First-principles data

Calculations on Cd_Ga (next to 1 Ga and 3 Te) in a sheet of Ga2TeSe (doped with 25% cadmium) with WC (remark: doubtful) yield a WF of 5.5 eV.

With revPBE, we obtain for a (001) film of SrS (about 12 Å thick) an E_vac − E_CBM of 1.8 eV.

Calculations on the (010) Ta4VC5 surface (Immm, No. 71) (8.8 Å thin film) with PET-OMat-S (machine-learned potential) yield a surface energy per unit area of 1.1 J m⁻².

With DFT (PBE), we obtain for the (001) delta′-dititanium nitride surface (4.4 Å thin film) a WF of 3.3 eV.

Calculations on a neutral Zr vacancy in ZrO2 (P42/nmc) (48-atom cell, Zr-rich) with DFT (PBE) (remark: doubtful: it includes the strain energy of another functional's geometry) yield an energy of formation of 15.8 eV.

Calculations on the (11-20) Ag5In3 surface (P-3m1, No. 164) (6.2 Å thin film) with DFT (PBE) yield a nearest-neighbor distance averaged over all atoms of 2.902 Å, a film thickness measured between the outermost atomic centers of 5.467 Å and a minimum nearest-neighbour distance of 2.809 Å.

With r2SCAN meta-GGA, we obtain for neutral Se_S (next to 3 Mo) in TiMoS2Se2 (P3m1, No. 156) (24-atom supercell, referenced to the pure elements) (remark: doubtful: it includes the strain energy of another functional's geometry) an energy of formation of 0.3 eV.

With DFT (PBE), we obtain for Si_Al in TaAlB4 (Pmmm, No. 47) (substituted fraction x = 1/4) a ΔE_sub of 2.1 eV.

Calculations on neutral Cu_i in ScHF2 (P4/mmm, No. 123) (simulation box of 32 atoms) with DFT (PBE) yield a largest displacement of a host atom of 0.563 Å.

Calculations on thallium(I) oxide (R-3m, No. 166) with r²SCAN+D3(BJ) yield an a-axis length of 3.521 Å, a c-axis lattice parameter of 38.37 Å, a density of 10.27 g/cc, a nearest-neighbor distance averaged over all atoms of 2.532 Å and an average spacing between neighboring layers of 6.396 Å. As measured, it has a = 3.516, c = 37.67 Å (trigonal) and a density of 10.36 g/cm³ (rhombohedral).

With DFT-LDA, we obtain for the (11-20) InGaAlAs3 surface (P3m1, No. 156) (8.2 Å thin film) an E_vac − E_CBM of 4.1 eV.

With DFT (PBE), we obtain for a sheet of Hf2Sn2Te3SSe4 a formation energy per atom of -0.7 eV per atom.

Calculations on neutral V_I in Mg2AsI (P3m1, No. 156) ((0001) biaxial strain ε = -0.75% (indexed on the ordered crystal's axes), 36 atoms per cell, elemental reference states) with PET-OMat-S (machine-learned potential) yield an energy of formation of 3.1 eV.

Calculations on copper diphosphide (P2_1/c, No. 14) with DFT (PBEsol) yield an a-axis length of 5.742 Å, a b of 4.764 Å, a c-axis lattice parameter of 7.437 Å, a density of 4.444 g/cc, a nearest-neighbor distance averaged over all atoms of 2.210 Å and a conventional unit cell angle β of 112.8 °. Experiment gives CuP2 (P21/c) a = 5.8, b = 4.806, c = 7.526 Å (X-ray diffraction, on the paper's own axes) and a density of 4.2 g/cm³.

Calculations on the (110) indium antimonide surface (13.8 Å thin film) with HSE06 hybrid DFT yield an E_vac − E_CBM of 3.7 eV. Experiment gives the (110) surface of InSb (F-43m) an electron affinity of 4.59 eV (single crystal, (110) face, photoelectric threshold minus gap).

Calculations on Hf3ZrTi2C3N3 (P31m, No. 157) with PET-OMAD-S (machine-learned potential) yield a formation energy per atom of -1.3 eV per atom.